First-principles data

BaTiO3 (Amm2) by GLLB-SC => effective mass of electrons 0.88 m₀ [experimental value: BaTiO3 (P4mm): electron mass 6.5 m_e (n-type)]
tetragonal Sc2Ag4MgAl (P4/nmm), periodic 2/2 multilayer by LDA (VWN) => density of states within about 0.4 eV of the Fermi energy 0.518 states/eV per atom
hexagonal BaPtAl (P-6m2) by DFT (PBE) => density of states within about 0.4 eV of the Fermi energy 0.788 states/eV per atom
InGaSe2, 2D form, two monolayers stacked with a 180° twist, selenium over hollow sites by PBE+D3 (remark: doubtful: it includes the strain energy of another functional's geometry) => bilayer binding energy 0.270 J m-2
tetragonal Li2SrTaNbO7 (P4/mmm), periodic 2/2 multilayer by DFT (PBEsol) => volume per atom 12 Å³ per atom
layered hexagonal AlN by DFT (PBE) => volume per atom 10 Å³ per atom [experimental value: AlN (P63mc): volume 10.43 Å³/atom (diffraction)]
hexagonal MnFe2Co (P-6m2) by PET-OMat-S (machine-learned potential) => C44 111.0 GPa
orthorhombic GaAlAs2 (Pmc21) by vdW-DF-C09 => reciprocal of the direction-averaged inverse hole effective mass 0.196 m₀
SnZnTe2, sheet by PBEsol+D3 (remark: doubtful) => valence band maximum below the vacuum level 5.7 eV
CsKSn2P2 (P3m1), 1 + 1 superlattice by LAK => reciprocal of the direction-averaged inverse hole effective mass 0.447 m₀
In2SeS, 2D form, parallel-stacked bilayer, S on top of Se by PBE+D3(BJ) (remark: doubtful) => conduction band minimum below the vacuum level 4.4 eV
SnS2, sheet, two layers, parallel, S over S by DFT (LDA) => conduction band minimum below the vacuum level 5.5 eV
tetragonal Sn2GeSiO8 (I-4) by DFT (PBEsol) => E_f -1.9 eV/atom
monoclinic TaSnSe2S2 (Pm), periodic 1/1 multilayer by DFT (LDA) => density of states within about 0.4 eV of the Fermi energy 0.330 states/eV per atom
monoclinic Ta2W2CN (P2/m) by revPBE => calculated E_gap 0.0 eV
CuPt (P4/mmm), 3 + 3 superlattice by DFT (PBE) => c-axis resistivity–mean free path product 12.17 10⁻¹⁶ Ω m²